With r2SCAN, we obtain for Sc3Pd in Cmcm an avg. Bader charge (Sc) of 0.91 e and an avg. Bader charge (Pd) of -2.73 e.

With HSE06, we obtain for CsPu3F9 in Amm2 a computed Eg (direct) of 1.70 eV.

With r2SCAN, we obtain for Fe2SiP in Pmc21 a heat of formation of -0.3 eV atom⁻¹.

With r2SCAN, we obtain for BaPt3Al5 in #63 a barium 5d density of states at the Fermi energy per eV per barium atom of 0.48, a platinum 5d density of states at the Fermi energy per eV per platinum atom of 0.20 and an aluminum 3p density of states at the Fermi energy per eV per aluminum atom of 0.33.

With r2SCAN, we obtain for the 193Ir Mössbauer spectrum of Ca8Rh2Ir in Cm a δIS (Ir, rel. to Ir metal) of 2.40 mm/s.

Calculations on HgTl4OSe in #11 with r2SCAN+rVV10 yield a volume of 28 Å^3/atom.

With r2SCAN, we obtain for LaHg2Cd in #225 an unscreened plasma frequency of 5.99 eV, a root mean square (RMS) electron velocity on the Fermi surface of 9.51 ×10⁵ m/s and a resistivity–mean free path product (ρλ) of 13.4 ×10⁻¹⁶ Ω m².

Calculations on LaPtZn4 in #51 with r2SCAN yield an ε2^inter(3 eV) of 10 and an ε2^inter(5 eV) of 7.4.

Calculations on FrCo5Se8 in #12 with r2SCAN yield a maximum ρλ over the transport axes of 721 ×10⁻¹⁶ Ω m².

Calculations on TiVO4 in Pmn21 with r2SCAN+U yield a mean Ti Bader volume of 6.9 Å³, a mean V Bader volume of 7.0 Å³ and a mean O Bader volume of 13.4 Å³.

With r2SCAN+rVV10 shifted to the HSE06 gap, we obtain for Na2AsBr5 in #5 a refractive index in the long-wavelength limit of 2.07, an ε_inf of 4.30, a real refractive index (589 nm) of 2.24, an optical anisotropy Δn in the long-wavelength limit of 0.152, a birefringence (λ = 589 nm) of 0.102 and an E_onset (direct absorption, α = 1/μm) of 2.51 eV.

With r2SCAN+rVV10, we obtain for RbNdS2 in #166 a DOS effective mass md* of the conduction band of 1.4 m₀, a 300 K effective density of conduction-band states NC of 4e+19 cm⁻³, an energy separation to the next conduction band of 2.50 eV, an effective mass of holes of 0.93 m₀, a hole density-of-states effective mass of 1.8 m₀ and an effective valence band density of states (300 K) of 6.2e+19 cm⁻³.

Calculations on Pb in #229 with r2SCAN yield a computed energy gap including spin-orbit interaction of 0.00 eV. Experiment gives Pb (Fm-3m) a band gap of 0 eV (a metal, no gap).

Calculations on Zr3Rh5 in #65 with r2SCAN yield an unscreened free-carrier plasma energy ħω_p of 3.41 eV, a minimum unscreened plasma energy over polarizations of 3.21 eV, a lowest volume plasmon energy Ep of 10.21 eV, a solar absorptance of an opaque sample of 43 %, a visible light transmission (VLT) through a 10 nm film of 21 % and a width of the hyperbolic region of 0.00 eV.

Calculations on ordered ZrAs0.75P0.25 in #164 with r2SCAN yield a mean Zr Bader volume of 14.3 Å³, a mean As Bader volume of 26.3 Å³ and a mean P Bader volume of 23.7 Å³.

Calculations on Sr2AlSi in #38 with r2SCAN yield an ε2^inter(3 eV) of 11 and an ε2^inter(5 eV) of 6.0.